First-principles data

EuO (space group Fm-3m) by vdW-DF2 -> shear modulus of a randomly oriented polycrystal 56.8 GPa, isotropic modulus of elasticity E 141 GPa, Poisson coefficient ν in the isotropic approximation 0.237, elastic tensor component C11 176 GPa, elastic tensor component C12 45.6 GPa, elastic tensor component C13 45.6 GPa; vs observed: C11 = 192 GPa (78 K), C12 = 42.5 GPa (single crystal, 78 K, ultrasonic velocities)
ε-FeSi (space group P213) by revPBE -> shear modulus of a randomly oriented polycrystal 138 GPa, isotropic modulus of elasticity E 340 GPa, Poisson coefficient ν in the isotropic approximation 0.230, elastic tensor component C11 372 GPa, elastic tensor component C12 130 GPa, elastic tensor component C13 130 GPa; vs observed: shear modulus = 116.5 GPa (ultrasonic interferometry with synchrotron X-rays), Young's modulus = 312 GPa (polycrystal, 273 K, flexural resonance), C11 = 316.7 GPa (single crystal, 300 K), C12 = 105.8 GPa (single crystal, 6.5 K, ultrasonic pulse-echo)
Zr2SnC MAX phase (space group P63/mmc) by DFT-PBEsol -> shear modulus of a randomly oriented polycrystal 87.0 GPa, isotropic modulus of elasticity E 216 GPa, Poisson coefficient ν in the isotropic approximation 0.243, elastic tensor component C11 243 GPa, elastic tensor component C12 68.2 GPa, elastic tensor component C13 98.5 GPa; vs observed: Young's modulus = 178 GPa (211 MAX phase)
hcp Ru (space group P63/mmc) by hybrid DFT (HSE06) -> shear modulus of a randomly oriented polycrystal 234 GPa, isotropic modulus of elasticity E 578 GPa, Poisson coefficient ν in the isotropic approximation 0.238, elastic tensor component C11 671 GPa, elastic tensor component C12 210 GPa, elastic tensor component C13 199 GPa; vs observed: shear modulus = 191.1 GPa (single crystal, Hill average of measured single-crystal constants), Young's modulus = 422 GPa (hcp), Poisson's ratio = 0.25 (hcp, 298 K, annealed), C11 = 562.6 GPa (hcp), C12 = 187.8 GPa (hcp), C13 = 168 GPa
paraelectric SbSI by OFR2 -> shear modulus of a randomly oriented polycrystal 10.7 GPa, isotropic modulus of elasticity E 26.6 GPa, Poisson coefficient ν in the isotropic approximation 0.243, elastic tensor component C11 25.4 GPa, elastic tensor component C12 8.9 GPa, elastic tensor component C13 7.0 GPa
stibnite Sb2S3 (space group Pnma) by SCAN -> shear modulus of a randomly oriented polycrystal 11.9 GPa, isotropic modulus of elasticity E 31.3 GPa, Poisson coefficient ν in the isotropic approximation 0.313, elastic tensor component C11 31.7 GPa, elastic tensor component C12 14.0 GPa, elastic tensor component C13 11.6 GPa
K₂Mg(CO₃)₂ (space group R3̄m) by DFT (r2SCAN) -> shear modulus of a randomly oriented polycrystal 27.7 GPa, isotropic modulus of elasticity E 72.6 GPa, Poisson coefficient ν in the isotropic approximation 0.311, elastic tensor component C11 179 GPa, elastic tensor component C12 55.3 GPa, elastic tensor component C13 31.6 GPa
corundum-type Ti2O3 (space group R-3c) by r²SCAN+D4 -> shear modulus of a randomly oriented polycrystal 97.7 GPa, isotropic modulus of elasticity E 257 GPa, Poisson coefficient ν in the isotropic approximation 0.317, elastic tensor component C11 362 GPa, elastic tensor component C12 162 GPa, elastic tensor component C13 185 GPa; vs observed: shear modulus = 94.51 GPa (α-Al2O3 type, 296 K, Hill average of single-crystal constants, ultrasonic pulse), Poisson's ratio = 0.302 (α-Al2O3 type, 296 K, Hill average of single-crystal constants, ultrasonic pulse)
corundum-type V2O3 (space group R-3c) by r²SCAN+D4 -> shear modulus of a randomly oriented polycrystal 92.2 GPa, isotropic modulus of elasticity E 240 GPa, Poisson coefficient ν in the isotropic approximation 0.304, elastic tensor component C11 306 GPa, elastic tensor component C12 120 GPa, elastic tensor component C13 161 GPa; vs observed: shear modulus = 80.18 GPa (α-Al2O3 type (trigonal), single crystal, 273 K, Hill average, ultrasonic pulse), Poisson's ratio = 0.294 (α-Al2O3 type (trigonal), single crystal, 298 K, Hill average, ultrasonic pulse), C11 = 256 GPa (high-temperature metallic phase, 273 K), C12 = 71.5 GPa (high-temperature metallic phase, 298 K), C13 = 150 GPa (high-temperature metallic phase, 273 K)
cubic perovskite BaTiO₃ by r²SCAN+D4 -> shear modulus of a randomly oriented polycrystal 121 GPa, isotropic modulus of elasticity E 298 GPa, Poisson coefficient ν in the isotropic approximation 0.229, elastic tensor component C11 321 GPa, elastic tensor component C12 114 GPa, elastic tensor component C13 114 GPa; vs observed: Young's modulus = 120 GPa (cubic, ceramic, above Tc), C11 = 214 GPa (cubic), C12 = 140 GPa (cubic); BaTiO3 (tetragonal, P4mm): shear modulus = 67 GPa (polycrystal, 293 K, isotropic average from single-crystal data), Poisson's ratio = 0.332 (293 K, polycrystal average from single-crystal data)
wolframite-type ZnWO₄ by DFT-PBE -> shear modulus of a randomly oriented polycrystal 40.0 GPa, isotropic modulus of elasticity E 109 GPa, Poisson coefficient ν in the isotropic approximation 0.360, elastic tensor component C11 208 GPa, elastic tensor component C12 82.1 GPa, elastic tensor component C13 108 GPa
Ti2GeC MAX phase (space group P63/mmc) by DFT-PBEsol -> shear modulus of a randomly oriented polycrystal 116 GPa, isotropic modulus of elasticity E 282 GPa, Poisson coefficient ν in the isotropic approximation 0.221, elastic tensor component C11 308 GPa, elastic tensor component C12 83.2 GPa, elastic tensor component C13 107 GPa
GdFeO3 (space group Pnma) by optB86b-vdW -> shear modulus of a randomly oriented polycrystal 72.4 GPa, isotropic modulus of elasticity E 191 GPa, Poisson coefficient ν in the isotropic approximation 0.319, elastic tensor component C11 264 GPa, elastic tensor component C12 143 GPa, elastic tensor component C13 135 GPa
goslarite (ZnSO₄·7H₂O) by rVV10 -> shear modulus of a randomly oriented polycrystal 11.7 GPa, isotropic modulus of elasticity E 31.1 GPa, Poisson coefficient ν in the isotropic approximation 0.326, elastic tensor component C11 42.4 GPa, elastic tensor component C12 24.2 GPa, elastic tensor component C13 24.5 GPa
B1 LaTe by optB86b-vdW -> shear modulus of a randomly oriented polycrystal 22.8 GPa, isotropic modulus of elasticity E 60.7 GPa, Poisson coefficient ν in the isotropic approximation 0.331, elastic tensor component C11 156 GPa, elastic tensor component C12 11.7 GPa, elastic tensor component C13 11.7 GPa
fcc Rh by optB88-vdW -> shear modulus of a randomly oriented polycrystal 148 GPa, isotropic modulus of elasticity E 373 GPa, Poisson coefficient ν in the isotropic approximation 0.260, elastic tensor component C11 408 GPa, elastic tensor component C12 184 GPa, elastic tensor component C13 184 GPa; vs observed: shear modulus = 153 GPa, Young's modulus = 372 GPa (298 K), Poisson's ratio = 0.26 (fcc, 293 K), C11 = 413 GPa (single crystal), C12 = 194 GPa (single crystal)
NdB₆ (space group Pm3̄m) by r²SCAN+D3 -> shear modulus of a randomly oriented polycrystal 122 GPa, isotropic modulus of elasticity E 299 GPa, Poisson coefficient ν in the isotropic approximation 0.230, elastic tensor component C11 495 GPa, elastic tensor component C12 29.7 GPa, elastic tensor component C13 29.7 GPa; vs observed: C11 = 469 GPa (single crystal, 200 K, ultrasonic), C12 = 73 GPa (single crystal, 200 K, ultrasonic)
wurtzite ZnS (space group P6₃mc) by LAK -> shear modulus of a randomly oriented polycrystal 39.6 GPa, isotropic modulus of elasticity E 102 GPa, Poisson coefficient ν in the isotropic approximation 0.286, elastic tensor component C11 140 GPa, elastic tensor component C12 58.3 GPa, elastic tensor component C13 40.7 GPa; vs observed: shear modulus = 33.3 GPa (single crystal), Young's modulus = 87.3 GPa (single crystal), Poisson's ratio = 0.31 (single crystal), C11 = 122 GPa (single crystal, ultrasonic), C12 = 66.3 GPa, C13 = 50.9 GPa
MgCr2O4 (space group Cmcm) by revPBE -> shear modulus of a randomly oriented polycrystal 86.5 GPa, isotropic modulus of elasticity E 222 GPa, Poisson coefficient ν in the isotropic approximation 0.284, elastic tensor component C11 318 GPa, elastic tensor component C12 108 GPa, elastic tensor component C13 67.5 GPa
baryte (BaSO₄) by HSE06+D3 -> shear modulus of a randomly oriented polycrystal 20.9 GPa, isotropic modulus of elasticity E 56.2 GPa, Poisson coefficient ν in the isotropic approximation 0.344, elastic tensor component C11 99.8 GPa, elastic tensor component C12 53.8 GPa, elastic tensor component C13 36.0 GPa; vs observed: shear modulus = 22.8 GPa (barite, 298 K, Voigt-Reuss-Hill average), Young's modulus = 57.8 GPa (barite, polycrystal, natural massive barite), Poisson's ratio = 0.31 (barite)
yttrium gallium garnet (Y₃Ga₅O₁₂) by vdW-DF-cx -> shear modulus of a randomly oriented polycrystal 83.8 GPa, isotropic modulus of elasticity E 216 GPa, Poisson coefficient ν in the isotropic approximation 0.286, elastic tensor component C11 273 GPa, elastic tensor component C12 116 GPa, elastic tensor component C13 116 GPa; vs observed: shear modulus = 92 GPa (garnet, single crystal, average from measured elastic constants, Brillouin scattering), Young's modulus = 235 GPa (garnet, single crystal, average from measured elastic constants, Brillouin scattering), Poisson's ratio = 0.28 (garnet, single crystal, average from measured elastic constants, Brillouin scattering), C11 = 290.3 GPa (ultrasonic velocities), C12 = 117.3 GPa (garnet, single crystal, 300 K)
Cs₂AgBiBr₆ (space group Fm3̄m) by revPBE -> shear modulus of a randomly oriented polycrystal 4.46 GPa, isotropic modulus of elasticity E 12.2 GPa, Poisson coefficient ν in the isotropic approximation 0.366, elastic tensor component C11 18.8 GPa, elastic tensor component C12 13.3 GPa, elastic tensor component C13 13.3 GPa; vs observed: Young's modulus = 22.6 GPa, C11 = 40.2 GPa (single crystal, 293 K, Brillouin light scattering), C12 = 17.6 GPa (by inelastic x-ray scattering, on a single crystal)
Ta₄AlC₃ MAX phase by PBE0 -> shear modulus of a randomly oriented polycrystal 160 GPa, isotropic modulus of elasticity E 398 GPa, Poisson coefficient ν in the isotropic approximation 0.241, elastic tensor component C11 471 GPa, elastic tensor component C12 172 GPa, elastic tensor component C13 162 GPa; vs observed: shear modulus = 132 GPa, Young's modulus = 324 GPa, Poisson's ratio = 0.23 (β)
alpha-CsCl (space group Pm3̄m) by BLYP -> shear modulus of a randomly oriented polycrystal 5.27 GPa, isotropic modulus of elasticity E 13.8 GPa, Poisson coefficient ν in the isotropic approximation 0.311, elastic tensor component C11 29.0 GPa, elastic tensor component C12 3.8 GPa, elastic tensor component C13 3.8 GPa; vs observed: shear modulus = 10 GPa (cubic, polycrystal, 293 K), Young's modulus = 25 GPa, Poisson's ratio = 0.27 (cubic, 293 K, polycrystal average from single-crystal data), C11 = 36.44 GPa (single crystal, 298 K), C12 = 9.2 GPa (single crystal, 293 K, ultrasonic)